Calculated properties

AuCsKPb3RbSn (P2_1/m, No. 11)
functional: r²SCAN+rVV10
formation energy: -0.36 eV/atom

Ag4Ba2O3 (R-3m, No. 166)
functional: r2SCAN
volume: 21.2 Å³/atom

NbO4Os (P-42_1m, No. 113)
functional: r2SCAN
density: 8.58 g/cm³
energy above competing phases: 60 meV/atom
cohesive energy: 6.34 eV/atom
states at Fermi level: 0.10 per eV per atom

NiO5Zr2 (P2_1/c, No. 14)
functional: r²SCAN+U
formation energy: -3.13 eV/atom

AsF8Sc (P2_1/c, No. 14)
functional: r²SCAN+rVV10
density: 3.22 g/cm³
energy above competing phases: -2 meV/atom
cohesive energy: 4.50 eV/atom

CaCoCrVSe6 (P1)
functional: r2SCAN
volume: 21.5 Å³/atom

GeIrLa (P4/nmm, No. 129)
functional: r²SCAN+rVV10
magnetic moment: 0.00 μB/atom

YTi3Mo2Fe12 (P-62m)
functional: r2SCAN
largest atomic moment: 2.66 μB
magnetisation: 1.20 T
size of the spin polarisation at Fermi level: 18 %

Heusler Co2GaV
functional: r2SCAN
magnetic moment: 0.50 μB/atom
experiment: net moment = 0.5 μB/atom (at 2 K, by magnetometry, on a single crystal)

S3SnTl4 (P2_1/c, No. 14)
functional: r²SCAN+rVV10
shear modulus: 8.7 GPa
Young's modulus: 23.1 GPa

FeWN2 (P63/mmc)
functional: r2SCAN
density: 11.32 g/cm³
energy above competing phases: -10 meV/atom
cohesive energy: 5.96 eV/atom

AsRaRb (F-43m, No. 216)
functional: the RPA on the bulk modulus (on r²SCAN's orbitals)
bulk modulus by the RPA: 22 GPa

CrMg2Zr (P4/nmm, No. 129)
functional: r2SCAN
calculated band gap: 0.00 eV

Mo2O7Y2 (I4_1/a, No. 88), u: 3.1, j: 0.32, bands: r2scan, kelvin: 600
functional: r²SCAN+DMFT on the frontier bands at 600 K with U = 3.1 eV and J = 0.32 eV
instantaneous local moment along one axis by DMFT on the frontier bands: 1.98 μB

AsC4HfTa4 (P6_3/mmc, No. 194)
functional: r2SCAN
calculated band gap: 0.00 eV

MgAu (I41/amd), (001) surface
functional: r2SCAN
work function: 3.97 eV

As3GeHf2 (P-4m2, No. 115)
functional: r²SCAN+rVV10
density: 9.84 g/cm³
cohesive energy: 5.26 eV/atom
states at Fermi level: 0.308 per eV per atom

O9SeTe2 (P-3c1, No. 165)
functional: diffusion Monte Carlo on cohesion (with LDA's fixed nodes, against r²SCAN+rVV10)
correction by diffusion Monte Carlo to the cohesive energy: -0.44 eV per atom

BaCuGaP2 (Cccm, No. 66)
functional: r2SCAN
volume: 20.6 Å³/atom

In5BiSe (P3m1)
functional: r²SCAN+rVV10
volume: 28.9 Å³/atom

Co2N5TaZr2 (Pc, No. 7)
functional: r2SCAN
magnetic moment: 0.00 μB/atom

B2 RuSi, (100) facet
functional: r2SCAN
work function: 4.67 eV

Rh2PdSi3 (P212121)
functional: r2SCAN
volume: 14.1 Å³/atom

Fe4TaV (F-43m, No. 216)
functional: r2SCAN
shear modulus: 92 GPa
Young's modulus: 230 GPa

yellow-phase I3PbRb
functional: DD-r²SCANH with spin-orbit coupling
calculated band gap: 2.03 eV

F7PtTi (Ccce, No. 68)
functional: r²SCAN+rVV10
volume: 14.9 Å³/atom

B8Mn2NbZr (P2/m, No. 10), double counting: fixed, bands: r2scan, kelvin: 600
functional: r²SCAN+DMFT at 600 K with a fixed double counting
magnetic ions' share of the states at the poorer edge of the gap by DMFT, taken as 0 if there is no gap or a wide band sets it: 0.00 %

O8Pa2ScY (P-42m, No. 111)
functional: r2SCAN
density: 8.02 g/cm³
energy above competing phases: 13 meV/atom
cohesive energy: 7.58 eV/atom

Ge5Si3O16 (P3121)
functional: G0W0@r²SCAN (with r²SCAN's spin-orbit coupling added)
calculated least direct gap by G0W0 with spin-orbit coupling: 7.77 eV
calculated excess of the least direct gap over the band gap by G0W0 with spin-orbit coupling: 0.05 eV

BaHf2N4Sr (P4/nmm, No. 129)
functional: r2SCAN
density: 7.65 g/cm³
energy above competing phases: 4 meV/atom
cohesive energy: 6.06 eV/atom

AgScSn (F-43m, No. 216)
functional: the relaxation of a second structure type (r²SCAN)
calculated change of the functional's gap to the ZrBeSi-type form: 0.00 eV
change of volume to the ZrBeSi-type form: -7.3 %

Fe3Sn7 (Im-3m, No. 229)
functional: r2SCAN
largest atomic moment: 2.57 μB
magnetisation: 0.00 T
size of the spin polarisation at Fermi level: 0.00 %
lead of parallel spins over the best other order: -29.7 meV per magnetic atom